FeCo₂PtNi₄ (space group P4mm, no. 99); MACE-MPA-0 (machine-learned potential); lowest optical phonon at the zone centre (negative if imaginary) 113.1 cm⁻¹
GeSi5 (space group P3m1); DFT (PBE); hole mass (harmonic mean over directions) 0.192 m_e
GaAl₂N₃ (space group P3m1, no. 156), (0001) in-plane biaxial strain of -0.5%; HSE06@PBE; calculated band gap 4.11 eV [experiment: GaAl2N3 (alloy, P63mc): band gap = 4.87 eV (film, optical transmittance and reflectance)]
In₂GaSb₂As (space group Imm2, no. 44); DFT (r2SCAN) (remark: without LO-TO splitting); top optical phonon 219 cm⁻¹